Computed values

With r²SCAN, we obtain for Ni2AgGe (Fm-3m) a volume of 12.9 Å³ per atom.
Calculations on TiBi (P6_3/mmc) with r²SCAN yield a volume of 23.9 Å³ per atom.
Calculations on MgFe11O16 (Pmm2) with PBE+U yield a volume of 11.3 Å³ per atom.
Calculations on AuS (F-43m) with SCAN yield a volume of 21.4 Å³ per atom.
Measurements on unstrained AlN (P63mc) find a volume of 10.43 Å³/atom (diffraction). Calculations on 2H-AlN (-0.75% biaxial strain in the (0001) plane) with GGA-PBEsol yield a volume of 10.4 Å³ per atom.
When unstrained CdGa2Se4 (I-4) is measured, the volume is 25.28 Å³/atom (diffraction). With PET-OMat-S+D3(BJ) (machine-learned potential), we obtain for defect chalcopyrite CdGa2Se4 (-3% biaxial strain in the (001) plane) a volume of 24.9 Å³ per atom.
With GGA-PBE, we obtain for GaAlN2 (P3m1) (+2.4% biaxial strain in the (0001) plane) a volume of 11.7 Å³ per atom.
Calculations on LuF3 (P-3m1) (+1.2% biaxial strain in the (0001) plane) with PET-MAD-S 1.6 (machine-learned potential) yield a volume of 14.0 Å³ per atom.
Calculations on TiMo4 (Fmmm) with WC yield a volume of 15.5 Å³ per atom.
Calculations on HfGeSi2O8 (I-4m2) (-0.8% biaxial strain in the (001) plane) with MACE-MPA-0+D3(BJ) (machine-learned potential) yield a volume of 10.0 Å³ per atom.
Calculations on WNb3 (P2/m) with GGA-PBEsol yield a volume of 16.9 Å³ per atom.
With GGA-PBEsol, we obtain for YScIn2N4 (R-3m) a volume of 12.6 Å³ per atom.